First-principles data

1. BaCr2Sb2S (P4/mmm), on the lattice of BaTi2Sb2S: PBEsol magnetic moment 1.16 Bohr magnetons per atom
2. Fe3IrPt3Ni (P2/m): LDA magnetic moment 1.28 Bohr magnetons per atom
3. CoPt2Ni9 (Cmmm): LDA magnetic moment 0.68 Bohr magnetons per atom
4. CrNbO4 (Cmmm), +1.5% uniaxial strain along [010]: HSE06 magnetic moment 0.50 Bohr magnetons per atom
5. CrSe2 (P-3m1): HSE06 magnetic moment 0.79 Bohr magnetons per atom
6. Ca2NiAl3O8 (P2_1): r²SCAN magnetic moment 0.21 Bohr magnetons per atom
7. MnZn4 (Im-3m), +2% strain applied along the [001] axis: PBE (remark: not the ground state) magnetic moment 0.00 Bohr magnetons per atom
8. TbLaTe6, sheet, -0.8% biaxial strain in its plane: PBEsol magnetic moment 0.75 Bohr magnetons per atom
9. MnFe2Pd4Pt5 (Pmm2): r²SCAN magnetic moment 1.16 Bohr magnetons per atom
10. H4CuO2Cl2 (C2/m): rSCAN (remark: not the ground state) magnetic moment 0.11 Bohr magnetons per atom
11. MoReTe4 (P-6m2): r²SCAN magnetic moment 0.16 Bohr magnetons per atom
12. VSnS4, atomically thin sheet, keeping the NbSnS4 lattice: PBEsol magnetic moment 0.11 Bohr magnetons per atom
13. Mn3WP2As2 (Pm), +3.6% (001) biaxial strain, out-of-plane dimension fixed: r²SCAN magnetic moment 0.99 Bohr magnetons per atom
14. CoFe (Pm-3m): BLYP magnetic moment 2.21 Bohr magnetons per atom; vs experimental value: saturation moment per atom = 2.5 μB (ordered CsCl type, 298 K, atomically ordered, approximate value)
15. FeCo2Ni (P-6m2): revPBE magnetic moment 1.58 Bohr magnetons per atom
16. Rb2VO3 (Cmce): r²SCAN magnetic moment 0.00 Bohr magnetons per atom
17. ZrVSe4 (Pc), +0.8% biaxial strain in the (001) plane: PW91 magnetic moment 0.18 Bohr magnetons per atom
18. infinite-layer CaFeO2 (P4/mmm): LAK magnetic moment 0.89 Bohr magnetons per atom
19. MoCo (P-6m2): r²SCAN magnetic moment 0.45 Bohr magnetons per atom
20. LaNiIn4 (Cmcm): PBE magnetic moment 0.00 Bohr magnetons per atom
21. LaMnSi2 (Cmcm), +3.6% (100) biaxial strain, out-of-plane dimension fixed: RPBE magnetic moment 0.49 Bohr magnetons per atom; vs experimental value: unstrained LaMnSi2 (Cmcm): saturation moment per atom = 0.45 μB (powder, 4.2 K, magnetisation extrapolated to infinite field)
22. NdIr3B2 (P6/mmm): SCAN magnetic moment 0.55 Bohr magnetons per atom
23. MnFCl (F-43m): PBE+U (remark: not the ground state) magnetic moment 1.67 Bohr magnetons per atom
24. MnZn2Te3 (Imm2): LDA (remark: not the ground state) magnetic moment 0.83 Bohr magnetons per atom
25. ErAs (Fm-3m): r²SCAN+D3(BJ) magnetic moment 1.45 Bohr magnetons per atom
26. Ba4Fe6WO16 (C2): r²SCAN magnetic moment 0.00 Bohr magnetons per atom
27. La2FeAlO6 (P4/mmm), at 1.5 GPa: RPBE (remark: doubtful) magnetic moment 0.27 Bohr magnetons per atom
28. Mn2Fe2PdNi3 (Pmmm): r²SCAN magnetic moment 2.03 Bohr magnetons per atom
29. ScCuFe2S4 (P4/mmm): PBE magnetic moment 0.52 Bohr magnetons per atom
30. Zr3V2N5 (Immm): r²SCAN magnetic moment 0.45 Bohr magnetons per atom
31. Y2FeAlO6 (Fm-3m), at a pressure of 5 GPa: PBE magnetic moment 0.10 Bohr magnetons per atom
32. VCr2O6 (P-42_1m): PBEsol magnetic moment 0.56 Bohr magnetons per atom